{"compound": "CoSb6Te2", "space_group": "P-62m", "system": "pressurized to 1 GPa", "method": "DFT-PBE", "N(EF) [states/eV per atom]": 0.636}
{"compound": "TaWCN", "space_group": "Cm", "system": "uniaxial strain ∥ [010]: +3%", "method": "DFT-PBEsol", "N(EF) [states/eV per atom]": 0.101, "strain-induced change in total energy [meV per atom]": 16.40, "uniaxial stress σ (positive in tension) [GPa]": 16.20}
{"compound": "Ti2CN", "space_group": "P4/mmm", "system": "uniaxial strain ∥ [100]: -1%", "method": "DFT-PBE", "N(EF) [states/eV per atom]": 0.316, "mean carrier speed at the Fermi energy [10⁵ m/s]": 5.973, "strain-induced change in total energy [meV per atom]": 1.418, "uniaxial stress σ (positive in tension) [GPa]": -4.786}
{"compound": "PtRu2GaAl2", "space_group": "Cmmm", "system": "pressurized to 10 GPa", "method": "DFT-r2SCAN", "N(EF) [states/eV per atom]": 0.193}
{"compound": "Bi2SbS3", "space_group": "P-3m1", "system": "pressurized to 2 GPa", "method": "WC", "remark": "doubtful", "N(EF) [states/eV per atom]": 0.494}
{"compound": "niggliite (PtSn)", "method": "WC", "N(EF) [states/eV per atom]": 0.388, "mean carrier speed at the Fermi energy [10⁵ m/s]": 9.397}
{"compound": "NiAg", "space_group": "R-3m", "method": "DFT-PBEsol", "N(EF) [states/eV per atom]": 1.036, "mean carrier speed at the Fermi energy [10⁵ m/s]": 3.279}
{"compound": "Co2ZrSi2", "space_group": "I4/mmm", "system": "-1.5% biaxial strain in the (001) plane", "method": "DFT-PBEsol", "N(EF) [states/eV per atom]": 0.441, "strain-induced change in total energy [meV per atom]": 7.026, "average in-plane normal stress (+ tensile, − compressive) [GPa]": -5.969}
{"compound": "Ga2PSb", "space_group": "P3m1", "method": "DFT (LDA)", "N(EF) [states/eV per atom]": 0.067}
{"compound": "Zn2PI", "space_group": "P-6m2", "method": "DFT-PBE", "N(EF) [states/eV per atom]": 0.185, "mean carrier speed at the Fermi energy [10⁵ m/s]": 5.332}
{"compound": "1T-TiSSe", "space_group": "P3m1", "method": "DFT (LDA)", "N(EF) [states/eV per atom]": 0.242, "mean carrier speed at the Fermi energy [10⁵ m/s]": 3.041}
{"compound": "Ni", "method": "DFT-PBEsol", "N(EF) [states/eV per atom]": 1.728, "mean carrier speed at the Fermi energy [10⁵ m/s]": 2.885, "near-EF spin polarization [%]": -79.76, "largest local spin magnetic moment μ_spin [μ_B]": 0.693, "measured": "ordered moment 0.62 μB (for Ni, neutron scattering)"}
{"compound": "AuAg2In", "space_group": "P3m1", "system": "(11-20) plane strained biaxially by +2.4%", "method": "DFT-PBE", "N(EF) [states/eV per atom]": 0.281, "average in-plane normal stress (+ tensile, − compressive) [GPa]": 1.262}
{"compound": "RuNbO4", "space_group": "Cmmm", "method": "SCAN", "N(EF) [states/eV per atom]": 0.477, "near-EF spin polarization [%]": -70.94, "largest local spin magnetic moment μ_spin [μ_B]": 0.818}
{"compound": "1T-PtSe2", "space_group": "P-3m1", "method": "DFT (LDA)", "N(EF) [states/eV per atom]": 0.271}
{"compound": "HfFeSe", "space_group": "F-43m", "system": "-1.2% uniaxial strain along [111]", "method": "DFT-PBE", "N(EF) [states/eV per atom]": 0.141, "strain-induced change in total energy [meV per atom]": 1.169, "uniaxial stress σ (positive in tension) [GPa]": -2.028}
{"compound": "Hf2Si2Ge3C", "space_group": "Fmm2", "method": "rev-vdW-DF2", "N(EF) [states/eV per atom]": 0.465}
{"compound": "CdGeS2", "space_group": "I4/mcm", "method": "revTPSS", "N(EF) [states/eV per atom]": 0.356}
{"compound": "awaruite (FeNi3)", "system": "uniaxial strain ∥ [001]: +0.5%", "method": "DFT-PBEsol", "N(EF) [states/eV per atom]": 0.764, "near-EF spin polarization [%]": -60.36, "largest local spin magnetic moment μ_spin [μ_B]": 2.864, "strain-induced change in total energy [meV per atom]": 0.158, "uniaxial stress σ (positive in tension) [GPa]": 0.960, "measured": "unstrained FeNi3 (Pm-3m): ordered moment 2.75 μB (for Fe, neutron diffraction)"}
{"compound": "Ni3InN", "space_group": "Pm-3m", "method": "AM05", "remark": "doubtful", "N(EF) [states/eV per atom]": 0.388}
{"compound": "Ag2CuSn", "space_group": "P21/m", "system": "(100) plane strained biaxially by +3%", "method": "LAK", "N(EF) [states/eV per atom]": 0.266}
{"compound": "WCrO6", "space_group": "P4/mmm", "method": "DFT-PBE", "N(EF) [states/eV per atom]": 0.429, "Hill shear modulus [GPa]": 112.1, "Hill-averaged Young's modulus [GPa]": 285.2, "single-crystal elastic constant C11 [GPa]": 517.8, "single-crystal elastic constant C12 [GPa]": 54.50, "single-crystal elastic constant C13 [GPa]": 54.26}
{"compound": "LaYPt4Ga4", "space_group": "P4mm", "system": "(001) plane strained biaxially by -2%", "method": "DFT-PBEsol", "remark": "doubtful", "N(EF) [states/eV per atom]": 0.605}
{"compound": "TaZnB4", "space_group": "Pmmm", "method": "DFT-PBE", "N(EF) [states/eV per atom]": 0.182, "Hill shear modulus [GPa]": 124.4, "Hill-averaged Young's modulus [GPa]": 317.7}
{"compound": "MgP2TiTe6", "space_group": "C2", "method": "r2SCAN+D3(BJ)", "remark": "not the ground state", "N(EF) [states/eV per atom]": 0.591, "near-EF spin polarization [%]": 51.14, "largest local spin magnetic moment μ_spin [μ_B]": 0.883}
{"compound": "TiTaC2", "space_group": "R-3m", "method": "DFT-PBEsol", "N(EF) [states/eV per atom]": 0.298, "mean carrier speed at the Fermi energy [10⁵ m/s]": 7.303}
{"compound": "Al4C2Ge", "space_group": "R3m", "system": "pressurized to 3 GPa", "method": "DFT-r2SCAN", "N(EF) [states/eV per atom]": 0.212}
{"compound": "Ba2NbZrO6", "space_group": "P4/mmm", "system": "-4.5% biaxial strain in the (100) plane", "method": "DFT-PBEsol", "N(EF) [states/eV per atom]": 0.179, "average in-plane normal stress (+ tensile, − compressive) [GPa]": -21.52}
{"compound": "Au7Ag", "space_group": "Pmmm", "system": "uniaxial strain ∥ [001]: +1.5%", "method": "DFT-r2SCAN", "N(EF) [states/eV per atom]": 0.281}
{"compound": "TiMoTe4", "space_group": "P-6m2", "system": "pressurized to 6 GPa", "method": "LDA+SOC", "N(EF) [states/eV per atom]": 0.384}
{"compound": "VPtS4", "space_group": "P2/m", "method": "DFT (LDA)", "N(EF) [states/eV per atom]": 0.419, "near-EF spin polarization [%]": 83.59, "largest local spin magnetic moment μ_spin [μ_B]": 1.036}
{"compound": "MgCoGe2N4", "space_group": "Cm", "method": "DFT (LDA)", "N(EF) [states/eV per atom]": 0.604, "near-EF spin polarization [%]": -70.82, "largest local spin magnetic moment μ_spin [μ_B]": 1.791}